First-principles data

- InLa₃SiTe₇ (space group P6₃): DFT-r2SCAN mass density 6.11 g/cc, energy above the lowest-energy combination of other phases 107 meV atom⁻¹, cohesive energy Ec 4.09 eV per atom
- AlReSi (space group I4mm): DFT-r2SCAN theoretical smallest direct band-gap energy Eg,dir 1.04 eV
- GeLi₂O₃ (space group Cmc2₁), temperature: 300: Boltzmann equation in PET-MAD, on a structure that the potential relaxed and DFT didn't directionally averaged lattice contribution to the thermal conductivity at 300 K (MLFF + BTE) 13.21 W/m-K, largest principal value of the lattice thermal conductivity tensor at 300 K (machine learning interatomic potential, phonon BTE) 17.28 W/m-K, smallest eigenvalue of κ_lat (ML potential, phonon BTE, T = 300 K) 9.70 W/m-K, lattice thermal conductivity anisotropy ratio κ_max/κ_min at 300 K (BTE, machine-learned potential) 1.78, isotopically pure mean κL at 300 K (MLIP, BTE) 13.61 W/m-K, MLIP-predicted mean relative line width of the phonon modes at 300 K from the Peierls-Boltzmann equation 1.38 %
- PbSe₂Sr (space group I4₁/amd): r2SCAN+rVV10 modulus of elasticity in shear 28 GPa, Young's modulus (Y) 71 GPa
- Bi₂CCa₆(202̄3) slab (space group P3̄m1): DFT-r2SCAN surface energy per unit area 0.6 J/m²
- BFO₄S (space group R3): DFT-r2SCAN ε(0) 4
- ScNbO4 (space group P-421m), no spin: DFT-r2SCAN theoretical band gap 3.0 eV [experiment: ScNbO4 (monoclinic wolframite-type, P2/c): band gap = 4.8 eV (powder, UV-vis diffuse reflectance)]
- KSbSn (space group P3m1), temperature: 300: DFT-r2SCAN lattice thermal conductivity along the most conductive direction at 300 K (BTE, r2SCAN) 2.35 W/m-K, isotropic average of the lattice thermal conductivity tensor at 300 K without isotopic disorder (phonon Boltzmann equation, r2SCAN meta-GGA) 2.10 W/m-K, τ_4ph⁻¹/τ_tot⁻¹ for heat-carrying modes (r2SCAN-BTE, T = 300 K) 17.1 %, phonon mean free path at 50% cumulative lattice thermal conductivity at 300 K (BTE, r2SCAN) 19.9 nm, κL along a at 300 K (BTE, r2SCAN) 2.35 W/m-K, lattice thermal conductivity along the b axis at 300 K (BTE, r2SCAN) 2.35 W/m-K
- BaTaNbO6 (space group P3): r2SCANh electronic part of the relative permittivity (εel) 3.67, frequency of the lowest-lying optic mode at the zone centre 68 cm-1, maximum zone-center phonon frequency with LO-TO splitting 797 cm-1
- NiTe₂Ti (space group P3̄m1), spin polarisation off: DFT-r2SCAN theoretical band gap 0.0 eV
- Al₃Ge₅Mo₄ (space group P3₂12): DFT-r2SCAN energy above the lowest-energy combination of other phases 3 meV atom⁻¹, N(EF) 0.60 per eV per atom
- Fe₃Na₆O₁₆P₄ (space group P1̄): r2SCAN+U (remark: the magnetic order is undecided) magnetization M 0.1 μ_B/atom